DFT results

Compound, Space group, System, Method, Remark, Result, experimental value
tetragonal Hf3 O8 Zr1, P4̄m2, -, DFT-r2SCAN, doubtful, mh* (harmonic average over directions) 1.252 m_0, -
TiSiN2O, Cm, -, DFT-PBEsol, -, density 3.046 g/cm3; ⟨dNN⟩ 1.727 angstrom; lattice parameter along the a axis 5.321 angstrom; cell parameter along the b axis 9.594 angstrom; unit-cell edge length c 5.200 angstrom; β angle of the conventional unit cell 99.81 deg, -
alpha-Sr₃P₂O₈, -, -, MACE-MPA-0 (machine-learned potential), -, volume 13.3 Å3/atom, volume = 12.76 Å³/atom (diffraction)
cubic Cs1 F6 K1 Si1, F4̄3m, -0.75% uniaxial deformation along [110], PET-OMAD-S (machine-learned potential), -, strain energy 0.048 meV atom⁻¹; tension-positive uniaxial stress -0.119 GPa, -
tetragonal F8 Mn3 Zn1, P4̄2m, -, PET-OMat-S (machine-learned potential), -, lowest optical-branch frequency at the BZ center (negative for an imaginary mode) 33.41 cm^-1, -
TiNbN2, Pmm2, -, MACE-MPA-0 (machine-learned potential), -, ΔHf -1.26 eV/atom, -
monoclinic Ca1 Mn4 Si4 Zr1, C2/m, -, DFT-PBEsol, -, mean distance between the zirconium site and the 16 closest atoms 3.040 angstrom, -
hexagonal Cd1 Mg1 Na2, P6₃/mmc, +4.5% uniaxial deformation along [11̄00], MACE-MPA-0 (machine-learned potential), -, strain energy 3.971 meV atom⁻¹; tension-positive uniaxial stress 0.907 GPa, -
tetragonal Al2 Co1 Rh1, P4/mmm, -, DFT-PBE, -, ΔHf -0.81 eV/atom, -
tetragonal Ga2 Ge1 Mg1 N4, I4̄, "+1.5% equibiaxial strain in (001), other strain components zero", PET-OMat-S (machine-learned potential), without LO-TO splitting, highest-frequency Γ mode without LO–TO splitting 638 cm^-1, -
rutile-type VF₂, -, biaxially strained by +0.5% in the (001) plane, DFT-PBE, -, out-of-plane strain normal to (001) -0.420 %, -
orthorhombic Ge2 Ti1 Zr1, Pmn2₁, -, DFT-r2SCAN, doubtful: it includes the strain energy of another functional's geometry, ΔHf -0.74 eV/atom, -
trigonal Ag2 Mn1 O4 Si1, P3̄m1, -, PBE+D3(BJ), -, ΔHf -1.43 eV/atom, -
Hg4SnSe4Te, R3m, -, PET-OMat-S (machine-learned potential), -, lowest optical-branch frequency at the BZ center (negative for an imaginary mode) -61.44 cm^-1, -
orthorhombic Ba1 O6 Sr1 Zr2, Amm2, +1% uniaxial deformation along [001], DFT (LDA), -, mh* (harmonic average over directions) 1.314 m_0, -
tetragonal B2 N1 Sb1, P4̄m2, -, PET-OMAD-S (machine-learned potential), without LO-TO splitting, highest-frequency Γ mode without LO–TO splitting 864 cm^-1, -